First-principles data

* AuCu3-type YIn<sub>3</sub> (space group Pm-3m): DFT-r2SCAN spin polarisation of the current, negative for the minority spin 0.00 %, lowest plasma frequency of any direction 6.51 eV, highest plasma frequency of any direction 6.51 eV, resistivity times mean free path 11.3 10⁻¹⁶ Ω m², resistivity times mean free path, along the best axis 11.3 10⁻¹⁶ Ω m², resistivity times mean free path, along the worst axis 11.3 10⁻¹⁶ Ω m²
* Na<sub>2</sub>CuFeO<sub>4</sub> (space group P2/m): r2SCAN+U volume 10.8 Å³/atom
* AlCrO3 (space group R-3): r2SCAN+U volume 9.1 Å³/atom
* langasite-type Sr<sub>3</sub>Ga<sub>3</sub>TaSi<sub>2</sub>O<sub>14</sub>, temperature: 300: DFT-HSE06 lattice thermal conductivity along c at 300 K by the Boltzmann equation in HSE06 2.01 W/(m K)
* ordered Zr<sub>0.5</sub>Ti<sub>2.5</sub>N<sub>2</sub> (space group C2/m): DFT-r2SCAN energy of formation -1.59 eV/atom
* Cd<sub>3</sub>Se<sub>2</sub>S (space group Cc): DFT-r2SCAN static permittivity 9.8
* Tm<sub>3</sub>PbC (space group Pm-3m): Meep, on r2SCAN wire-grid extinction ratio at 193 nm 9.0 dB, wire-grid transmittance at 193 nm 25 %
* CrB<sub>4</sub> (space group Pnnm): r2SCAN, from the optical spectrum plasma energy of the free electrons 2.20 eV
* NaAg<sub>2</sub>Te<sub>2</sub> (space group P-3m1): optB86b-vdW density 6.10 g/cm³, energy above competing phases 53 meV/atom, states at Fermi level 0.66 per eV per atom
* pyrochlore Y<sub>2</sub>Hf<sub>2</sub>O<sub>7</sub>: r2SCAN0 electronic permittivity 3.80, lowest optical vibration at Γ 57 cm⁻¹, highest vibration at Γ, with the longitudinal shift 824 cm⁻¹
* Ca<sub>4</sub>Ni<sub>3</sub>In<sub>16</sub> (space group P4/mmm): DFT-r2SCAN density 6.75 g/cm³, energy above competing phases 34 meV/atom, cohesive energy 2.99 eV/atom, states at Fermi level 0.38 per eV per atom
* NaInSi<sub>2</sub>O<sub>6</sub> (space group C2/c): DFT-r2SCAN theoretical least direct gap 4.60 eV
* Na2ZnPtO4 (space group P2/c), temperature: 600, bands: hse06, doping: 19: r2SCAN's bands fitted to HSE06's (with spin-orbit coupling) band gap of the bands used, in HSE06 with spin-orbit coupling, negative for an overlap 3.65 eV
* Sc<sub>2</sub>BiTe (space group P6<sub>3</sub>/mmc): r2SCAN+rVV10 density 6.79 g/cm³, energy above competing phases 12 meV/atom, cohesive energy 4.49 eV/atom, states at Fermi level 0.61 per eV per atom
* Y3Ga11 (space group Immm): DFT-r2SCAN energy of formation -0.46 eV/atom
* Tm<sub>2</sub>CdPb<sub>3</sub> (151) (space group Cmmm): DFT-r2SCAN work function 3.71 eV
* Ag6Zn7 (space group R-3m), (01-18) surface: DFT-r2SCAN work function 4.32 eV
* CuPt-ordered Ga<sub>0.5</sub>Al<sub>0.5</sub>As: a calculation of effective masses (r2SCAN on HSE06's structure, without spin-orbit coupling) density-of-states mass of the electrons 0.09 mₑ, density-of-states mass of the holes 1.33 mₑ, mean hole mass 0.44 mₑ, electrons' least distance to the next band, among the states near their edge 1.10 eV, electron mass in the lightest direction 0.08 mₑ, electron mass in the heaviest direction 0.15 mₑ
* Ca<sub>2</sub>V<sub>3</sub>O<sub>8</sub> (space group C2/m): DFT-HSE06 free path beyond which half of the heat is carried at 300 K by the Boltzmann equation in HSE06 26.7 nm, share of the heat-carrying phonons' scattering that is by four-phonon collisions at 300 K by the Boltzmann equation in HSE06 5.6 %
* La<sub>2</sub>SnO (space group Cmcm), temperature: 300: Boltzmann equation in r2SCAN mean width of the phonons, as a share of their frequency, at 300 K by the Boltzmann equation in r2SCAN 2.70 %, share of the lattice thermal conductivity that is tunnelling between modes at 300 K by the Boltzmann equation in r2SCAN 4.00 %
* TbB<sub>2</sub>C<sub>2</sub> (space group P4/mbm): DFT-r2SCAN volume 10.3 Å³/atom; vs lab value: volume 10.29 Å³/atom (diffraction)
* In<sub>5</sub>P<sub>3</sub>S<sub>3</sub> (space group Cm), temperature: 900, bands: hse06, carriers: electrons, doping: 19: AMSET without the carriers' screening of phonons (r2SCAN's bands fitted to HSE06's, with spin-orbit coupling) Seebeck coefficient with 10¹⁹ electrons per cm³ at 900 K by AMSET -213 μV/K, peak power factor with electrons at 900 K by AMSET 5.5 μW/(cm K²), peak power factor with electrons at 900 K by AMSET along the best axis 6.1 μW/(cm K²), ratio of the best axis's peak power factor with electrons at 900 K by AMSET to the worst axis's at that doping 1.2, peak figure of merit with electrons at 900 K for an assumed lattice 0.38
* In2V2O7 (space group Pnma): r2SCAN+U+rVV10 shear modulus 82 GPa, Young's modulus 220 GPa
* In<sub>3</sub>Se<sub>2</sub>S<sub>2</sub> (space group R-3m): G0W0@r2SCAN narrowing of the bands at the Fermi level by G0W0 from r2SCAN -2 %, occupied bandwidth by G0W0 from r2SCAN 7.75 eV, quasiparticle weight Z at the Fermi level by G0W0 from r2SCAN 0.69
* In<sub>5</sub>As<sub>3</sub>S<sub>3</sub> (space group Pmm2), temperature: 300: Boltzmann equation in the hybrid HSE06 mean lattice thermal conductivity at 300 K by the Boltzmann equation in HSE06 5.92 W/(m K), lattice thermal conductivity in its worst direction at 300 K by the Boltzmann equation in HSE06 3.31 W/(m K), ratio of the best direction's lattice thermal conductivity to the worst's at 300 K by the Boltzmann equation in HSE06 2.62, mean width of the phonons, as a share of their frequency, at 300 K by the Boltzmann equation in HSE06 1.63 %, share of the lattice thermal conductivity that is tunnelling between modes at 300 K by the Boltzmann equation in HSE06 1.97 %
* beta-Cu2V2O7 (space group C2/c): DFT-r2SCAN shear modulus 30 GPa, Young's modulus 81 GPa
* PbSiO<sub>4</sub> (space group P3<sub>1</sub>21): DFT-r2SCAN density 5.74 g/cm³, energy above competing phases 192 meV/atom, cohesive energy 4.94 eV/atom
* Tb<sub>2</sub>Ni<sub>2</sub>In (space group Cmmm): phonons alone in r2SCAN, at 300 K mean free path of electrons at 300 K in r2SCAN, with any correction for spin-orbit coupling 7.4 nm, phonon-limited resistivity at 300 K in r2SCAN, with any correction for spin-orbit coupling 20.09 μΩ cm
* monoclinic double perovskite Sr<sub>2</sub>DyTaO<sub>6</sub>: r2SCANh (remark: without LO-TO splitting) top optical phonon 817 cm-1
* MoSi2-type Ti2Pd (space group I4/mmm): r2SCAN+rVV10 density 7.09 g/cm³, energy above competing phases -31 meV/atom, cohesive energy 5.21 eV/atom, states at Fermi level 0.57 per eV per atom
* SrCuScS<sub>3</sub> (space group Cmcm): DFT-r2SCAN volume 20.1 Å³/atom
* AgZnGaSe<sub>3</sub> (space group Cm): DFT-HSE06 complexity factor of the electrons in HSE06 0.9, electron mass in HSE06, in the lightest direction 0.11 mₑ, electron mass in HSE06, in the heaviest direction 0.15 mₑ, least vertical distance from the electrons' band to the next, near its edge, in HSE06 1.93 eV, assured complexity factor of the electrons in HSE06 0.9, assured density-of-states mass of the electrons in HSE06 0.13 mₑ